Crystal  Symmetry  lab value  Method  Result
Li13Mn4(PO4)3P4  I-42m, no. 121  -  DFT-HSE06  calculated least direct gap 2.25 eV; density 2.71 g/cm³; energy above competing phases 32 meV/atom
intermetallic Cs3AuSn4  P-4m2, no. 115  -  DFT-HSE06  calculated least direct gap 1.00 eV; calculated band gap with spin-orbit coupling 0.78 eV
Al2V3S6  P-31c  -  DFT-HSE06  calculated least direct gap 2.56 eV
TiSiOF6  P21, no. 4  -  r2SCAN+rVV10  calculated least direct gap 4.44 eV
calcite calcium carbonate  -  -  DFT-r2SCAN  calculated least direct gap 5.91 eV
InAlSe2  I4/mcm  -  DFT-HSE06  calculated least direct gap 0.28 eV
alpha-cristobalite SiO2  P41212  density 2.3 g/cm³ (low cristobalite, 296 K); SiO2 (P42/mnm): optical gap 8.75 eV (single crystal, 290 K, optical absorption threshold)  PBE0  calculated least direct gap 8.17 eV; density 2.19 g/cm³; energy above competing phases -374 meV/atom
Cu4GeO6  C222, no. 21  -  r2SCAN+U  calculated least direct gap 1.91 eV
Ba4Ca3MgSi4  Pm  -  DFT-HSE06  calculated least direct gap 0.71 eV
K8Sr2W4ReO20(AsO4)  P1, no. 1  -  DFT-HSE06  calculated least direct gap 3.72 eV; density 3.90 g/cm³; energy above competing phases 27 meV/atom
ScGeF7  P21, no. 4  -  r2SCAN+rVV10  calculated least direct gap 6.38 eV
Pb3TiO5  P21  -  DFT-HSE06  calculated least direct gap 3.79 eV
ZnSnSb2  I-42d  band gap 0.4 eV (chalcopyrite)  r2SCAN+rVV10  calculated least direct gap 0.25 eV
MgZnAlNbO6  R3, no. 146  -  DFT-PBEsol  calculated least direct gap 3.45 eV
Li4MoO5 (lithium molybdenum oxide)  P-1, no. 2  -  DFT-HSE06  calculated least direct gap 4.26 eV
IrSF  P42mc, no. 105  -  r2SCAN+rVV10  calculated least direct gap 0.87 eV